| formula | symmetry | case | theory | remark | result | experiment |
|---|---|---|---|---|---|---|
| silver indium tin sulfide AgInSnS₄ | I-4 | - | LDA | - | heat of formation -0.47 eV atom⁻¹ | - |
| SrLi₂SiTe₄ | I-42m | +2.4% biaxial strain in the (001) plane, other dimensions held | HSE06 | without LO-TO splitting | ω_max(Γ) 356 cm⁻¹ | - |
| InGeSbS | P3m1 | on the lattice of InGeAsS | CAM-B3LYP | - | calculated band gap 3.19 eV | - |
| Mg₃GeSe₄ | I-42m | - | HSE06 | - | calculated minimum direct energy gap 2.581 eV | - |
| Lu₂CN₂O₂ | P6₃/mmc | - | PBEsol | - | C33 268.1 GPa; C44 11.24 GPa; isotropic Poisson ratio (VRH) 0.398 | - |
| Fe₂RuGa₃ intermetallic | P4/mmm | - | AM05 | - | D(E) averaged from about 0.2 eV below to about 0.2 eV above EF 0.996 states/eV per atom; spin polarisation near the Fermi level -55.04 %; highest spin moment of any atom 0.856 Bohr magnetons | - |
| Nb₄Al₃ intermetallic | P6/mmm | - | r²SCAN | - | mean atomic volume 16.8 A^3/atom | - |
| lanthanum iridium telluride La₂IrTe | R-3m | - | BEEF-vdW | without LO-TO splitting | ω_max(Γ) 140 cm⁻¹ | - |
| yttrium scandium oxide Y₃ScO₆ | R-3 | -1% uniaxial strain along [11-20] | r²SCAN | - | unit cell dimension c 11.01 Å; calculated density 4.817 g cm⁻³; ⟨dNN⟩ 2.149 Å; minimum first-shell coordination distance d_min of Sc 2.098 Å; maximum first-shell bond length around scandium 2.145 Å; average strain perpendicular to the loading direction 0.319 % | - |
| Cs₂Mg₂SbBi | P4mm | - | RS-DDH | - | calculated band gap 1.29 eV | - |
| YTaN₂O | Pmc2₁ | - | HSE06 | - | calculated band gap 2.48 eV | YTaN2O (alloy, Pnma): band gap = 2.1 eV (diffuse reflectance) |
| gamma-InSe | - | +2.25% shear strain between [1-100] and [11-20] | PET-OMat-S+D3(BJ) (machine-learned potential) | - | lowest ω_opt(Γ) (< 0 if imaginary) 32.31 cm⁻¹ | - |
| barium bismuth oxide BaBi₂O₄ | Cmcm | - | GW (G₀W₀@r2SCAN) | - | calculated minimum direct energy gap 2.078 eV | - |
| ScMnRhPt | F-43m | - | r²SCAN | - | D(E) averaged from about 0.2 eV below to about 0.2 eV above EF 0.360 states/eV per atom; mean magnitude of the group velocity on the Fermi surface 4.861 10⁵ m/s; spin polarisation near the Fermi level 29.45 %; highest spin moment of any atom 4.209 Bohr magnetons | - |
| yttrium manganese germanide YMn₂Ge₂ | I4/mmm | - | PET-OMat-S (machine-learned potential) | - | mean atomic volume 16.8 A^3/atom | - |
| CsRbH₄P₂ | Pm | - | PBEsol | - | Debye temperature from elastic constants 165.9 K | - |
| Zn₃CdBi₂P₂N₈ | P1 | - | r²SCAN | doubtful | direction-averaged hole mass mh (harmonic mean) 0.549 mₑ | - |
| lanthanum scandium indium nitride LaSc₂InN | P4/mmm | - | TM | doubtful: the cell and its end members may not have kept one structure | mixing energy relative to Sc₃InN and La₃InN in the Pm-3m structure 148.7 meV per atom | - |
| Cd₂BiSbO₆ | R-3 | - | PBEsol | - | incompressibility 120 GPa | - |
| Ru₃PtAl₄ intermetallic | Pmmm | - | PBEsol | - | D(E) averaged from about 0.2 eV below to about 0.2 eV above EF 0.548 states/eV per atom; Voigt–Reuss–Hill shear modulus 114.4 GPa; E_VRH 292.1 GPa; isotropic Poisson ratio (VRH) 0.277; longitudinal sound velocity vl (polycrystalline) 6.270 km/s; polycrystalline transverse sound velocity 3.483 km/s | - |
| Hg₅ZnSe₂Te₄ | P3m1 | - | Stillinger-Weber (force field) | - | incompressibility 47 GPa | - |
| Sr2PdPtGe6 | Amm2 | - | PBEsol | without LO-TO splitting | ω_max(Γ) 241 cm⁻¹ | - |
| Nb₆Mo₄CoRu intermetallic | I4/mmm | - | PBEsol | - | mean atomic volume 15.8 A^3/atom | - |
| GeSi₃ | P-4m2 | +1.5% biaxial strain in the (001) plane | HSE06 | - | calculated minimum direct energy gap 1.035 eV | - |